Simulation summary

Task: estimate the evGW@r²SCAN result for Ba2SrCaS4 (space group P2/m).
Answer: calculated E_g 4.1 eV

Q: What does HISS give for In2Ga2AsP2Sb (space group P2) (+2% biaxial strain in the (100) plane, other dimensions held)?
A: The calculated E_g is 0.8 eV.

As measured, TiSe2 (1T, normal state (1x1x1), P-3m1) has a band gap of 0.07 eV (300 K, earlier equilibrium experiments).
Task: estimate the LDA+U result for TiSe2 (space group P21/c) (remark: doubtful: the gap is so narrow that the bands may be crossed or inverted).
Answer: calculated E_g 0.0 eV

Task: estimate the DFT-HSE06 result for ScInCu2O4 (space group P-6m2) (2 + 2 superlattice).
Answer: calculated E_g 1.9 eV

Task: estimate the HISS result for CdCN2 (space group R-3m) (+0.75% uniaxial strain along [11-20]).
Answer: calculated E_g 4.2 eV

Task: estimate the DFT-r2SCAN result for AlBN2 (space group R3m) (+3% biaxial strain in the (0001) plane, other dimensions held).
Answer: calculated E_g 3.8 eV

Task: estimate the r²SCAN+D3(BJ)+SOC result for SrAg5 (space group F-43m) (at 2 GPa).
Answer: calculated E_g 0.0 eV

Q: What does DFT-HSE06 give for Ba5Te3SSe (space group Cm)?
A: The calculated E_g is 2.4 eV.

Q: What does rSCAN give for CaMgSeS (space group Amm2) (-3.6% uniaxial strain along [010])?
A: The calculated E_g is 2.9 eV.

Q: What does WC give for Zr6AgP2 (space group P-62m)?
A: The calculated E_g is 0.0 eV.

Task: estimate the DFT-HSE06 result for Sc6TaO12 (space group R-3).
Answer: calculated E_g 0.0 eV

Task: estimate the DFT-HSE06 result for VWPt2 (space group C2/m).
Answer: calculated E_g 0.0 eV

Task: estimate the DFT-HSE06 result for Ta2Nb2GeSi (space group P4mm).
Answer: calculated E_g 0.0 eV

Q: What does DFT-r2SCAN give for NbMo2W (space group Ama2)?
A: The calculated E_g is 0.0 eV.

Q: What does DFT-HSE06 give for Nb10CoRh (space group C2/m) (+3% biaxial strain in the (100) plane, other dimensions held)?
A: The calculated E_g is 0.0 eV.

Task: estimate the DFT-PBEsol result for PdNiCuSi (space group I-4m2) (on the lattice of PdNiCuGa).
Answer: calculated E_g 0.0 eV

Task: estimate the DFT-r2SCAN result for Zn3LaAl8 (space group P3m1).
Answer: calculated E_g 0.0 eV

Q: What does DFT-r2SCAN give for InGa2P2As (space group I-4m2)?
A: The calculated E_g is 1.2 eV.

Q: What does mBEEF give for Hf3S4Te2 (space group C2/m) (+1% biaxial strain in the (100) plane)?
A: The calculated E_g is 0.0 eV.

Q: What does vdW-DF-cx give for Ga2AlN2P (space group P3m1)?
A: The calculated E_g is 0.0 eV.

Q: What does DFT-HSE06 give for Na3TeF (space group Pm-3m) (-2.4% biaxial strain in the (001) plane, other dimensions held)?
A: The calculated E_g is 3.3 eV.

Task: estimate the SCAN result for RbMgBi (space group P4/nmm).
Answer: calculated E_g 0.6 eV

Q: What does DSH give for Hf2NbIrO8 (space group Cmm2)?
A: The calculated E_g is 2.6 eV.

Task: estimate the DD-r²SCANH result for Rb2AuLiSe2 (space group C2/m).
Answer: calculated E_g 3.8 eV

Q: What does DFT-HSE06 give for Zn3GaAlSe6 (space group R3m)?
A: The calculated E_g is 0.2 eV.

Task: estimate the mBJ result for Mg2ZnO3 (space group I4/mmm) (-1.2% uniaxial strain along [110]).
Answer: calculated E_g 4.3 eV

Task: estimate the DFT-HSE06 result for CaCd2Zn2S5 (space group R3m).
Answer: calculated E_g 2.4 eV

Q: What does ωB97X give for SbN9 (space group R-3) (at 2 GPa)?
A: The calculated E_g is 7.8 eV.

Task: estimate the MN15-L result for CuGePS (space group R3m) (on the lattice of CuGePSe).
Answer: calculated E_g 0.2 eV

When unstrained ZnSe (F-43m) is measured, the band gap is 2.58 eV (298 K, direct).
Task: estimate the DD-RSH-CAM result for zinc-blende ZnSe (+1.5% uniaxial strain along [110]).
Answer: calculated E_g 2.9 eV

Task: estimate the DFT-HSE06 result for Nb5Sn (space group Cmmm).
Answer: calculated E_g 0.0 eV

Task: estimate the HISS+SOC result for SrCaI4 (space group P2/m) (+1% biaxial strain in the (100) plane).
Answer: calculated E_g 4.8 eV